r²SCAN run on Zn2GaO3F [P41] finished: E_f = -1.99 eV/atom
r²SCAN run on HfSnO4 [#47] finished: calculated density = 8.10 g/cm3, energy above the lowest-energy combination of other phases = 22 meV atom⁻¹, cohesion energy = 6.31 eV/atom
r²SCAN+rVV10 run on KGaAl4O2N4 [#119] finished: modulus of rigidity (G) = 71 GPa, elastic modulus (E) = 182 GPa
r²SCAN run on Mg2Zn7InSbTeO16 [#20] finished: E_f = -1.79 eV/atom
r²SCAN run on ordered In0.5Al0.5Sb [#122], (110) surface finished: ionization potential = 4.93 eV
r²SCAN+U run on ScV5O14 [P4/n] finished: net magnetization = 0.00 μB per atom
r²SCAN run on Ta3Co16 [#176], (10-10) surface finished: specific surface energy = 2.45 J/m2
HSE run on La2PN [#166] finished: net magnetization = 0.00 μB per atom
BEEF-vdW, on RPBE's structures run on WCrAs4 [#12], (001) surface, slab: large finished: H adsorption energy (BEEF-vdW) = 0.21 eV
r²SCAN+rVV10 run on GeSi14C15 [#8] finished: K_0 = 227 GPa
r²SCAN run on RbNbO2 [#194] finished: E_f = -2.19 eV/atom
HSE06, as a correction to r²SCAN+rVV10 run on K2SeS4 [#5], (001) surface finished: HSE06 ionisation potential (IP) = 5.61 eV, depth of the HSE06 conduction band minimum below the vacuum level = 3.05 eV
r²SCAN run on Lu12Zr11PO41N [#1] finished: cell volume per atom = 14.1 Å3/atom
r²SCAN+rVV10 run on ordered Bi2Te0.5Se2.5 [#166] finished: calculated density = 7.48 g/cm3, cohesion energy = 3.01 eV/atom
r²SCAN run on PaV2Si2C [#139], (105) surface finished: specific surface energy = 1.96 J/m2
RPBE run on Pd6Ge2Bi [#190], (11-22) surface finished: adsorption energy of atomic hydrogen at the GGA-RPBE level = -0.28 eV
r²SCAN run on Ba4Zn2O [#123] finished: K_0 = 27 GPa
HSE06, as a correction to r²SCAN run on Sc2TiO5 [Cmcm], (110) surface, against: GaAs finished: HSE06 ionisation potential (IP) = 7.41 eV, depth of the HSE06 conduction band minimum below the vacuum level = 2.48 eV
r²SCAN run on stishovite (silica) [#136] finished: calculated density = 4.27 g/cm3, energy above the lowest-energy combination of other phases = 147 meV atom⁻¹, cohesion energy = 6.30 eV/atom [measured: density 4.287 g/cm³ (stishovite), cohesive energy 1809.7 kJ/mol, or 6.252 eV per atom (stishovite, 298 K, enthalpy of atomisation from thermochemical data)]
r²SCAN+D4 run on stibioclaudetite (SbAsO3) [#14] finished: cell volume per atom = 16.1 Å3/atom [measured: volume 16.33 Å³/atom (diffraction)]
r²SCAN run on ZrTi4N6 [#63] finished: modulus of rigidity (G) = 168 GPa, elastic modulus (E) = 416 GPa
optB86b-vdW run on ordered W0.75Mo0.25As2Te2 [#160] finished: E_f = -0.05 eV/atom
r²SCAN run on ScGa4N5 [R3m] finished: net magnetization = 0.00 μB per atom
r²SCAN+rVV10 run on LiMg2CdAlS5 [#5] finished: net magnetization = 0.00 μB per atom
the study of a defect in HSE06 (with r²SCAN's lattice and size correction) run on Mg3Ti2O7 [Cmc21], interstitial H finished: HSE06 donor level of H_i below the conduction band minimum = 0.60 eV, min(E_T − E_V, E_C − E_T) for the deepest defect level in HSE06 = 0.60 eV, formation energy of interstitial H⁺ at the valence band maximum (HSE06, relative to H2 gas) = -2.15 eV
r²SCAN+rVV10 run on Cs2LaSb4O12F [R-3] finished: cell volume per atom = 17.3 Å3/atom
r²SCAN+rVV10 run on Li3Mg2Al7Sb4Te8 [P1] finished: calculated density = 4.07 g/cm3, energy above the lowest-energy combination of other phases = 25 meV atom⁻¹, cohesion energy = 3.39 eV/atom
derived from HSE06, and from the study of self-trapping (r²SCAN+rVV10, with the carrier's self-interaction removed), with any spin-orbit correction run on Zn2(NH2)F3 [#38] finished: calculated bandgap with any SOC correction, minus the depth of the hole polaron level = 1.79 eV
r²SCAN run on ScNi3Cu2 [P213], (111) surface finished: specific surface energy = 1.98 J/m2
HSE run on ZnSc(PO4)F2 [Pna21] finished: calculated smallest direct gap = 6.86 eV, calculated density = 3.85 g/cm3, energy above the lowest-energy combination of other phases = 79 meV atom⁻¹
GGA-PBEsol run on LaPd3Si [#99], (111) surface finished: specific surface energy = 1.26 J/m2
HSE run on CsBa2Ac8Al7Ti2Ta2O34 [#123] finished: calculated smallest direct gap = 3.41 eV